Computed values

- Ba4CaS5 (R-3m, no. 166): r2SCAN+rVV10 volume 30.6 Å³/atom
- In2BP3O12 (P63/m): r2SCAN volume 12.6 Å³/atom; vs expt.: volume = 12.42 Å³/atom (293 K, diffraction)
- (Ba0.9Ca0.1)2CuO3 (Immm, no. 71), substitutionally disordered alloy: r2SCAN volume 16.6 Å³/atom
- MgHf3N4 (Pm-3m, no. 221): r2SCAN volume 11.3 Å³/atom
- Sr6Cu3N5 (P4_2mc, no. 105): r2SCAN volume 19.5 Å³/atom; vs expt.: volume = 19.63 Å³/atom (diffraction)
- Mg0.357Zn0.643V2O6 (C2/m, no. 12), substitutionally disordered alloy: r2SCAN volume 11.2 Å³/atom
- Rb2Hg3S4 (Ibam, no. 72): r2SCAN+rVV10 volume 27.3 Å³/atom
- NiMn0.25Rh0.75F6 (R-3, no. 148), substitutionally disordered alloy: r2SCAN+U volume 11.8 Å³/atom
- Mo0.889W0.111Se2 (P6_3/mmc, no. 194), substitutionally disordered alloy: r2SCAN+rVV10 volume 20.6 Å³/atom
- Ti3Te4 (C2/m, no. 12): r2SCAN+rVV10 volume 24.6 Å³/atom
- Ti2.25Zr0.75Si (P4_2/n, no. 86), substitutionally disordered alloy: r2SCAN volume 17.5 Å³/atom
- GaPAs (37.5% As) (P6_3mc, no. 186), substitutionally disordered alloy: r2SCAN volume 21.1 Å³/atom
- molybdenum hemicarbide (Pnnm, no. 58): r2SCAN volume 12.4 Å³/atom
- Ba2Nb5O9 (P4/mmm): r2SCAN volume 13.4 Å³/atom; vs expt.: volume = 13.29 Å³/atom (diffraction)
- B0.625Al0.375N (P6_3/mmc, no. 194), substitutionally disordered alloy: r2SCAN+rVV10 (remark: The cell didn't keep the structure that is given, since its atoms lie 0.38 Å (rms) from their sites, so its values are those of a distorted form) volume 9.3 Å³/atom
- CdSn0.25Si0.75As2 (I-42d, no. 122), substitutionally disordered alloy: r2SCAN+rVV10 volume 24.7 Å³/atom